InGaNSb (R3m), (11-20) surface, slab thickness = 7.8 Å
functional: DFT-LDA
remark: doubtful: the gap is so narrow that the bands may be crossed or inverted
calculated min. direct gap: 0.335 eV

WMoO6 (Pm), sheet, 1 layer
functional: PBE0@PBE
calculated min. direct gap: 4.383 eV

anatase hafnium oxide (I41/amd)
functional: PW91
calculated min. direct gap: 4.853 eV
experiment: HfO2 (monoclinic, P21/c): smallest direct gap 5.61 eV (powder, 300 K, diffuse reflectance)

Mg4SiGe (P4/mmm), (101) surface, 10.9 Å film
functional: GGA-PBE
calculated min. direct gap: 0.518 eV

ZnSiS3 (Cc), (010) surface, slab thickness = 11.1 Å
functional: GGA-PBEsol
calculated min. direct gap: 2.068 eV

SnGeO4 (P21/c), (001) surface, slab thickness = 7.5 Å
functional: HSE06@PBE
calculated min. direct gap: 2.169 eV

Ga2O3, (0001) film, about 9 Å thick, with Al for the outermost Ga
functional: GGA-PBEsol
calculated min. direct gap: 3.109 eV

InAl2P2As (P3m1), (11-20) surface, 6.0 Å film
functional: HSEsol
calculated min. direct gap: 1.188 eV

GaAlAsSb (P3m1), (11-20) surface, slab thickness = 6.3 Å
functional: GGA-PBEsol
calculated min. direct gap: 0.831 eV

1T-hafnium diselenide (P-3m1), free-standing 2D crystal, 2-layer
functional: HSE06 hybrid DFT
calculated min. direct gap: 2.206 eV
experiment: bulk HfSe2 (1T, P-3m1): smallest direct gap 2.02 eV (reflectivity)

TiO2 (titanium dioxide), thin film exposing the (001) face, thickness ≈ 9 Å, S substituted for the outermost O
functional: HSE06 hybrid DFT
calculated min. direct gap: 3.349 eV

Ba2LaSbO6 (C2/m), (010) surface, slab thickness = 6.1 Å
functional: rev-vdW-DF2
calculated min. direct gap: 1.587 eV